* cerium oxyselenide (Ce2O2Se) (P-3m1): HSE06 (remark: doubtful) theoretical band gap 2.22 eV
* Cs1 Li2 Rb1 Se4 Sn1 (P2): PBEsol theoretical band gap 1.57 eV
* barium zinc tungstate (Ba2ZnWO6) (Fm-3m): DD-RSH-CAM theoretical band gap 5.64 eV
* alpha-zinc pyrovanadate: HSE06 theoretical band gap 4.04 eV
* Ir1 Ti7 (Pm-3): HSE06 theoretical band gap 0.00 eV
* Cu2 S3 Si1 (Cmc2_1), (001) plane strained biaxially by -3%: PBE0-1/3 theoretical band gap 3.62 eV [experimental value: unstrained Cu2 S3 Si1 (Cc): band gap 2.56 eV (powder)]
* As1 Ba1 Fe1 O6 (P312): PBEsol+U (remark: not the ground state) theoretical band gap 1.28 eV
* Al1 Cu4 Mg1 (F-43m): rVV10 theoretical band gap 0.00 eV